DFT results

We ran PBEsol on tetragonal Ca3YPt4 (space group #139) (under uniaxial strain of +0.75% in the [001] direction) and found that its volume is 20.4 Å3/atom.
When trigonal Hf3TeS5 (space group #157) is calculated with rev-vdW-DF2, the volume is 23.9 Å3/atom.
We ran HSE06 on tetragonal Ru2AgNiAl4 (space group #99) and found that its volume is 13.6 Å3/atom.
We ran r²SCAN on tetragonal In2SnS (space group #122) ((001) biaxial strain, ε = +1.5%) and found that its volume is 31.5 Å3/atom.
We ran r2SCAN-L on tetragonal U3Si (space group #140) and found that its volume is 19.4 Å3/atom. Experimentally, it has a volume of 19.77 Å³/atom (diffraction).
We ran CHGNet 0.3.0 (machine-learned potential) on FeSi-type PtAl and found that its volume is 14.9 Å3/atom.
We ran PET-OMat-S (machine-learned potential) on CoAu2CuGe2 (space group Immm) and found that its volume is 15.8 Å3/atom.
When monoclinic HfZrTiSe6 (space group #8) is calculated with r2SCAN+D3(BJ), the volume is 24.2 Å3/atom.
We ran r2SCAN+D3(BJ) on monoclinic C20H14S2 (space group #14) (2 GPa) and found that its volume is 8.8 Å3/atom. In the lab, C20H14S2 (P21/c) at ambient pressure shows a volume of 10.11 Å³/atom (93 K, diffraction).
We ran PET-OMat-S (machine-learned potential) on AlRu7 (space group Fm-3m) and found that its volume is 13.9 Å3/atom.
When orthorhombic PbHg2Zn3Se6 (space group #25) is calculated with r²SCAN, the volume is 27.3 Å3/atom.
We ran PBEsol on CsRbK2Ca4Sb4 (space group I4mm) and found that its volume is 39.3 Å3/atom.
When tetragonal ZrMn2Zn3 (space group #123) ((001) biaxial strain, ε = -3%) is calculated with N12, the volume is 14.5 Å3/atom.
When MnCo4MgAl2 (space group Pmmm) is calculated with r²SCAN (remark: doubtful), the volume is 12.0 Å3/atom.
When orthorhombic C2Cl4N3P (space group #63) ((010) biaxial strain, ε = +1.5%) is calculated with HSE06+D3, the volume is 21.0 Å3/atom.
We ran OFR2 on Zn3SnO (space group Pm-3m) and found that its volume is 15.5 Å3/atom.
We ran PET-OMat-S (machine-learned potential) on trigonal In2Al4As5Sb (space group #156) (2 GPa) and found that its volume is 25.7 Å3/atom.
When trigonal MgCu7S5Se3 (space group #156) ((0001) biaxial strain, ε = +1.5%) is calculated with PET-MAD-S 1.6 (machine-learned potential), the volume is 19.1 Å3/atom.
When rhombohedral Ta7Mo (space group #166) (under uniaxial strain of +2.4% in the [1-100] direction) is calculated with r²SCAN, the volume is 17.9 Å3/atom.
We ran r²SCAN on tetragonal Ti7Cr (space group #139) and found that its volume is 16.3 Å3/atom.
When tetragonal TiZr2Cu (space group #99) is calculated with vdW-DF3-opt2, the volume is 18.2 Å3/atom.
When In3Al4P4As3 (space group R3m) (at 6 GPa) is calculated with r²SCAN, the volume is 22.1 Å3/atom.
We ran PBEsol on monoclinic Fe2CoMn3 (space group #10) and found that its volume is 10.2 Å3/atom.
We ran rigid-ion Morse (force field) on rhombohedral Al4ZrTi2O12 (space group #148) (under uniaxial strain of +1.5% in the [11-20] direction) and found that its volume is 9.8 Å3/atom.